formula, symmetry, functional, result, lab value
GdHTe, "P-6m2, No. 187", r2SCAN shifted to the HSE06 gap, refractive index n (λ → ∞) 3.02; electronic dielectric constant 9.09; refractive index n (λ = 589 nm) 3.42; long-wavelength birefringence 0.158; 589 nm birefringence 0.172; optical absorption edge at 1 μm⁻¹ (direct transitions only) 2.41 eV, -
Sr2BiGaO6, "P21/c, No. 14", r2SCAN shifted to the HSE06 gap, refractive index n (λ → ∞) 2.19; electronic dielectric constant 4.78; refractive index n (λ = 589 nm) 2.40; long-wavelength birefringence 0.018; 589 nm birefringence 0.013; optical absorption edge at 1 μm⁻¹ (direct transitions only) 2.42 eV, -
CsSrBr2Cl, "P4/mbm, No. 127", r2SCAN+rVV10 shifted to the HSE06 gap, refractive index n (λ → ∞) 1.66; electronic dielectric constant 2.76; refractive index n (λ = 589 nm) 1.68; long-wavelength birefringence 0.004; 589 nm birefringence 0.006; Abbe number Vd 39, -
KSrCdBr5, "C2/c, No. 15", r2SCAN+rVV10 shifted to the HSE06 gap, refractive index n (λ → ∞) 1.72; electronic dielectric constant 2.95; refractive index n (λ = 589 nm) 1.75; long-wavelength birefringence 0.023; 589 nm birefringence 0.026; Abbe number Vd 30, -
KNaTl2I4, "P2/m, No. 10", r2SCAN shifted to the HSE06 gap with spin–orbit coupling, refractive index n (λ → ∞) 2.10; electronic dielectric constant 4.40; refractive index n (λ = 589 nm) 2.22; long-wavelength birefringence 0.031; 589 nm birefringence 0.037; Abbe number Vd 12, -
Mn3Cr3V2O16, "P1, No. 1", r2SCAN+U shifted to the HSE06 gap, refractive index n (λ → ∞) 2.63; electronic dielectric constant 6.92; refractive index n (λ = 589 nm) 3.30; long-wavelength birefringence 0.301; 589 nm birefringence 1.320; optical absorption edge at 1 μm⁻¹ (direct transitions only) 1.99 eV, -
beta-BiB3O6, P21/c, r2SCAN shifted to the HSE06 gap with spin–orbit coupling, refractive index n (λ → ∞) 1.91; electronic dielectric constant 3.63; refractive index n (λ = 589 nm) 1.95; long-wavelength birefringence 0.052; 589 nm birefringence 0.060; Abbe number Vd 31, "BiB3O6 (C2): refractive index 1.8111 (at 589 nm, middle principal value); BiB3O6 (monoclinic, C2): electronic permittivity 2.9 (single crystal, along b, 300 K, polarized IR reflectivity)"
BaH2TeO2F4, "Pmn21, No. 31", r2SCAN shifted to the HSE06 gap, refractive index n (λ → ∞) 1.66; electronic dielectric constant 2.75; refractive index n (λ = 589 nm) 1.68; long-wavelength birefringence 0.076; 589 nm birefringence 0.083; Abbe number Vd 45, -
AlCrMoO6, "P42nm, No. 102", r2SCAN+U shifted to the HSE06 gap, refractive index n (λ → ∞) 2.47; electronic dielectric constant 6.09; refractive index n (λ = 589 nm) 2.71; long-wavelength birefringence 0.096; 589 nm birefringence 0.029; optical absorption edge at 1 μm⁻¹ (direct transitions only) 2.32 eV, -
ICl, P21/c, r2SCAN+rVV10 shifted to the HSE06 gap, refractive index n (λ → ∞) 2.40; electronic dielectric constant 5.75; refractive index n (λ = 589 nm) 2.66; long-wavelength birefringence 1.082; 589 nm birefringence 1.423; optical absorption edge at 1 μm⁻¹ (direct transitions only) 2.53 eV, -
KTlTcBr6, "P-31c, No. 163", r2SCAN+rVV10 shifted to the HSE06 gap, refractive index n (λ → ∞) 2.13; electronic dielectric constant 4.53; refractive index n (λ = 589 nm) 2.39; long-wavelength birefringence 0.003; 589 nm birefringence 0.043; optical absorption edge at 1 μm⁻¹ (direct transitions only) 2.41 eV, -
C11H9BrCl2O2, P-1, r2SCAN+rVV10 shifted to the HSE06 gap, refractive index n (λ → ∞) 1.85; electronic dielectric constant 3.42; refractive index n (λ = 589 nm) 1.93; long-wavelength birefringence 0.471; 589 nm birefringence 0.609; Abbe number Vd 11, -